Computed values

DFT-PBE predicts that YTaO4 (P-4m2) (remark: doubtful) has an E$_{form}$ of -3.03 eV atom⁻¹. Experiment gives YTaO4 (M' monoclinic, P2/c) a formation enthalpy of -2067 kJ/mol (powder, 298 K, oxide melt solution calorimetry with literature oxide enthalpies).

DFT-PBEsol predicts that CdS$_2$SeZn$_2$ (Imm2, no. 44) has a hole conductivity effective mass (directional harmonic mean) of 0.308 m0.

DFT-PBEsol predicts that CdMnTe$_2$ (Cm, no. 8) (+0.75% isotropic strain within the (001) plane) (remark: doubtful) has a hole conductivity effective mass (directional harmonic mean) of 0.369 m0.

DFT-PBE predicts that sodium trichloromercurate (NaHgCl$_3$) (Pm-3m, no. 221) has an E$_{form}$ of -0.91 eV atom⁻¹.

DFT-PBE predicts that Ge$_3$Pb$_3$STe$_5$ (Pmmm, no. 47) has a computed band gap of 0.00 eV.

LAK gives ZrSi2O6 (C222) (at 1.5 GPa) a computed E$_g$ (direct) of 5.411 eV.

r2SCAN+rVV10 gives Ga$_2$Ni$_3$Sn$_2$ (Cm, no. 8) a D(E) averaged from about 0.2 eV below to about 0.2 eV above E$_F$ of 0.455 states/eV per atom.

EAM (force field) gives L12 PdAu3 (Pm-3m) (+1.5% uniaxial strain along [001]) a strain energy E$_s$ of 0.619 meV atom⁻¹ and an axial stress under uniaxial loading (tensile positive) of 0.817 GPa.